First-principles data

When BiTaO4 in Pnna is calculated with r2SCAN, the V/N is 13.9 Å³/atom. In the lab, it shows a volume of 13.72 Å³/atom (diffraction). When Ta4GaAlC2 in P-6m2 is calculated with r2SCAN, the V/N is 14.2 Å³/atom. When epsilon-Au3In is calculated with r2SCAN, the V/N is 18.4 Å³/atom. Experimentally, Au3In (Pmmn) has a volume of 17.98 Å³/atom (diffraction). When Ni2As in Cmc2_1 is calculated with r2SCAN, the V/N is 12.2 Å³/atom. When HfCuSiAs in P4/nmm is calculated with r2SCAN, the V/N is 15.9 Å³/atom. When AlTa3N4 in Pm-3m is calculated with r2SCAN, the V/N is 10.3 Å³/atom. When Hf3Rh2C2 in I4/mmm is calculated with r2SCAN, the V/N is 14.2 Å³/atom. When Sc3MnC3 in Cmcm is calculated with r2SCAN, the V/N is 13.2 Å³/atom.